HSE06@PBE gives NaLuS<sub>2</sub> in #166 a theoretical lowest direct bandgap of 4.368 eV.
PBE0@PBE predicts that LiNaClBr in R3m (-1.5% biaxial strain in the (0001) plane) has a theoretical lowest direct bandgap of 6.364 eV.
DFT-PBE gives MgSnSi2O7 in C2 (+1.12% shear strain between [001] and [010]) a theoretical lowest direct bandgap of 3.300 eV.
DFT-HSE06 predicts that Bi4SSeTe4 in C2/m has a theoretical lowest direct bandgap of 0.435 eV.
DFT-HSE06 predicts that CaGeCl<sub>4</sub> in #129 has a theoretical lowest direct bandgap of 4.313 eV.
Experiment gives In0.75Ga0.25P (P63mc) a band gap of 1.6 eV (nanostructure, 10 K, photoluminescence assigned to band-to-band emission). HSEsol predicts that ordered In<sub>0.75</sub>Ga<sub>0.25</sub>P in #215 has a theoretical lowest direct bandgap of 1.365 eV.
PBE0@PBE predicts that WMo<sub>2</sub>Se<sub>6</sub> in #156 (in the WMo<sub>2</sub>S<sub>6</sub> lattice) has a theoretical lowest direct bandgap of 2.716 eV.
SCAN predicts that a 2D sheet of C (in-plane uniaxial ε = +4.8%, ⊥ shortest lattice translation) (remark: doubtful: the gap is so narrow that the bands may be crossed or inverted) has a theoretical lowest direct bandgap of 0.024 eV.
rev-vdW-DF2 gives rosiaite (PbSb<sub>2</sub>O<sub>6</sub>) (biaxially strained by +2.4% in the (10-10) plane, cell otherwise fixed) a theoretical lowest direct bandgap of 1.913 eV.
DFT-PBE gives BaPbSn2O6 in Amm2 a theoretical lowest direct bandgap of 1.843 eV.
PBE0@PBE gives ordered Mg<sub>0.5</sub>Cd<sub>0.5</sub>ZnSiO<sub>4</sub> in #5 ((010)-plane biaxial strain: -1.5%) a theoretical lowest direct bandgap of 5.306 eV.
DFT-PBEsol gives ordered MgSn<sub>0.5</sub>Ge<sub>0.5</sub>O<sub>3</sub> in #146 ([11-20] axis strained uniaxially by +1%) a theoretical lowest direct bandgap of 3.016 eV.
DFT-HSE06 predicts that TlF in #225 has a theoretical lowest direct bandgap of 2.877 eV.
HSE06@PBE gives CsRbPtCl<sub>6</sub> in #216 (8 GPa) a theoretical lowest direct bandgap of 2.681 eV.
In the lab, LaZnPO (P4/nmm) shows a band gap of 1.5 eV (approximate). GW (G0W0@PBEsol) predicts that LaZnPO in #129 has a theoretical lowest direct bandgap of 1.454 eV.
HSE06@PBE gives ZrP<sub>2</sub>S<sub>6</sub> in #43 ((100)-plane biaxial strain: -1.2%) a theoretical lowest direct bandgap of 3.285 eV.